Computed values

crystal & symmetry & system & method & result & experiment \\
\hline
SnPb$_3$SSe$_3$ & I4mm & - & HSE06 hybrid DFT & onset of strong absorption (10 per μm) 1.494 eV; reflectance at 589 nm 46.66 %; refractive index at 589 nm 4.913; extinction coefficient at 589 nm 1.371; refractive index at 193 nm 0.880; extinction coefficient at 193 nm 1.619 & - \\
ordered Sc$_{0.2}$Al$_{0.8}$N & Immm & under biaxial strain of -3.6% in the (001) plane & HSE06 hybrid DFT & onset of strong absorption (10 per μm) 4.991 eV; reflectance at 589 nm 15.97 %; refractive index at 589 nm 2.331; extinction coefficient at 589 nm 0.000; refractive index at 193 nm 2.718; extinction coefficient at 193 nm 0.595 & Sc0.2Al0.8N (wurtzite, P63mc): refractive index = 2.124 (film, at 1550 nm, in the basal plane, prism coupling) \\
Bi2S3 & P21/m & - & PBEsol0 & onset of strong absorption (10 per μm) 3.004 eV; reflectance at 589 nm 29.18 %; refractive index at 589 nm 3.349; extinction coefficient at 589 nm 0.000; refractive index at 193 nm 0.991; extinction coefficient at 193 nm 2.174 & - \\
Ti$_3$FeO$_6$ & Cmc2$_1$ & - & r2SCAN meta-GGA & onset of strong absorption (10 per μm) 0.579 eV; reflectance at 589 nm 22.46 %; refractive index at 589 nm 2.048; extinction coefficient at 589 nm 1.129; refractive index at 193 nm 2.627; extinction coefficient at 193 nm 1.464 & - \\
Al$_2$SeSCl$_2$ & Pm & +1.2% uniaxial deformation along [010] & MN12-SX & onset of strong absorption (10 per μm) 5.586 eV; reflectance at 589 nm 10.97 %; refractive index at 589 nm 1.990; extinction coefficient at 589 nm 0.000; refractive index at 193 nm 2.935; extinction coefficient at 193 nm 0.527 & - \\
NaCuBi$_2$O$_2$S$_2$ & P-4m2 & - & r2SCAN+D3(BJ) & onset of strong absorption (10 per μm) 2.395 eV; reflectance at 589 nm 29.54 %; refractive index at 589 nm 3.369; extinction coefficient at 589 nm 0.191; refractive index at 193 nm 1.927; extinction coefficient at 193 nm 2.180 & - \\
alpha-tin selenide & Pnma & - & r2SCAN+rVV10 & onset of strong absorption (10 per μm) 1.563 eV; reflectance at 589 nm 47.64 %; refractive index at 589 nm 4.826; extinction coefficient at 589 nm 1.710; refractive index at 193 nm 0.972; extinction coefficient at 193 nm 2.259 & refractive index = 3.9 (orthorhombic distorted rock salt, 300 K) \\
SrBi$_2$O$_6$ & P-31m & +1% uniaxial deformation along [11-20] & evGW0@PBEsol & onset of strong absorption (10 per μm) 3.613 eV; reflectance at 589 nm 12.05 %; refractive index at 589 nm 2.063; extinction coefficient at 589 nm 0.000; refractive index at 193 nm 2.057; extinction coefficient at 193 nm 0.580 & - \\
SeOCl$_2$ & P2$_1$/m & external pressure of 2 GPa & r2SCAN+rVV10 & onset of strong absorption (10 per μm) 3.494 eV; reflectance at 589 nm 16.16 %; refractive index at 589 nm 2.344; extinction coefficient at 589 nm 0.000; refractive index at 193 nm 1.199; extinction coefficient at 193 nm 0.715 & - \\
AgH$_4$WNS$_4$ & I-4 & - & mBJ & onset of strong absorption (10 per μm) 2.351 eV; reflectance at 589 nm 22.80 %; refractive index at 589 nm 2.828; extinction coefficient at 589 nm 0.006; refractive index at 193 nm 1.811; extinction coefficient at 193 nm 1.136 & - \\
tetragonal strontium stannate & - & - & mBJ & onset of strong absorption (10 per μm) 5.186 eV; reflectance at 589 nm 8.769 %; refractive index at 589 nm 1.841; extinction coefficient at 589 nm 0.000; refractive index at 193 nm 2.059; extinction coefficient at 193 nm 0.215 & - \\
Ca$_3$CdZn$_2$N$_2$As$_2$ & Pm & - & r2SCAN meta-GGA & onset of strong absorption (10 per μm) 2.012 eV; reflectance at 589 nm 32.60 %; refractive index at 589 nm 3.582; extinction coefficient at 589 nm 0.512; refractive index at 193 nm 1.465; extinction coefficient at 193 nm 1.838 & - \\
SiC & P3m1 & -2% uniaxial strain along [1-100] & EV93 & onset of strong absorption (10 per μm) 4.748 eV; reflectance at 589 nm 21.39 %; refractive index at 589 nm 2.721; extinction coefficient at 589 nm 0.000; refractive index at 193 nm 3.942; extinction coefficient at 193 nm 1.509 & unstrained SiC (hexagonal, P63mc): refractive index = 2.62 (single crystal, at 691.1 nm, 298 K) \\
La$_2$MoO$_6$ & I-42m & external pressure of 3 GPa & HSE06 hybrid DFT & onset of strong absorption (10 per μm) 5.520 eV; reflectance at 589 nm 11.69 %; refractive index at 589 nm 2.039; extinction coefficient at 589 nm 0.000; refractive index at 193 nm 1.986; extinction coefficient at 193 nm 0.854 & - \\
NaScW2O8 & P-3m1 & - & DD-r2SCANH & onset of strong absorption (10 per μm) 7.579 eV; reflectance at 589 nm 7.635 %; refractive index at 589 nm 1.764; extinction coefficient at 589 nm 0.000; refractive index at 193 nm 2.078; extinction coefficient at 193 nm 0.000 & - \\
selenium & Cmcm & - & HLE17 & onset of strong absorption (10 per μm) 1.653 eV; reflectance at 589 nm 39.98 %; refractive index at 589 nm 4.151; extinction coefficient at 589 nm 1.063; refractive index at 193 nm 1.862; extinction coefficient at 193 nm 0.375 & Se (red amorphous): refractive index = 2.92 \\
RbBaP & F-43m & lattice fixed to that of KBaP & r2SCAN meta-GGA & onset of strong absorption (10 per μm) 2.154 eV; reflectance at 589 nm 27.62 %; refractive index at 589 nm 3.155; extinction coefficient at 589 nm 0.412; refractive index at 193 nm 1.644; extinction coefficient at 193 nm 1.159 & - \\
ordered W$_{0.75}$Mo$_{0.25}$O$_3$ & I4mm & +2.4% uniaxial deformation along [100] & evGW0@r2SCAN & onset of strong absorption (10 per μm) 2.300 eV; reflectance at 589 nm 25.85 %; refractive index at 589 nm 3.054; refractive index at 193 nm 1.206; extinction coefficient at 193 nm 1.246 & - \\
AuNCO & Pm & - & MGGAC & onset of strong absorption (10 per μm) 2.284 eV; reflectance at 589 nm 22.87 %; refractive index at 589 nm 2.782; extinction coefficient at 589 nm 0.354; refractive index at 193 nm 1.784; extinction coefficient at 193 nm 1.629 & - \\
GeF4 & I-43m & at 1 GPa & AK13 & onset of strong absorption (10 per μm) 8.000 eV; reflectance at 589 nm 2.028 %; refractive index at 589 nm 1.332; extinction coefficient at 589 nm 0.000; refractive index at 193 nm 1.423; extinction coefficient at 193 nm 0.000 & - \\
ordered Cd$_{0.75}$Hg$_{0.25}$S & R3m & under biaxial strain of +3% in the (11-20) plane & r2SCAN meta-GGA & onset of strong absorption (10 per μm) 2.529 eV; reflectance at 589 nm 20.23 %; refractive index at 589 nm 2.591; extinction coefficient at 589 nm 0.312; refractive index at 193 nm 2.170; extinction coefficient at 193 nm 1.655 & - \\
PtN$_2$O$_2$ & R-3m & -2.4% uniaxial deformation along [1-100] & r2SCAN+D3(BJ) & onset of strong absorption (10 per μm) 2.627 eV; reflectance at 589 nm 19.59 %; refractive index at 589 nm 2.588; extinction coefficient at 589 nm 0.000; refractive index at 193 nm 1.696; extinction coefficient at 193 nm 0.546 & - \\
In$_2$Al$_6$Sb$_5$As$_3$ & P3m1 & under biaxial strain of -1.5% in the (0001) plane & r2SCAN meta-GGA & onset of strong absorption (10 per μm) 2.540 eV; reflectance at 589 nm 33.48 %; refractive index at 589 nm 3.736; extinction coefficient at 589 nm 0.188; refractive index at 193 nm 1.088; extinction coefficient at 193 nm 2.410 & - \\
zircon-type scandium vanadate & - & - & HSE06 hybrid DFT & onset of strong absorption (10 per μm) 5.208 eV; reflectance at 589 nm 12.96 %; refractive index at 589 nm 2.125; extinction coefficient at 589 nm 0.000; refractive index at 193 nm 2.517; extinction coefficient at 193 nm 1.090 & - \\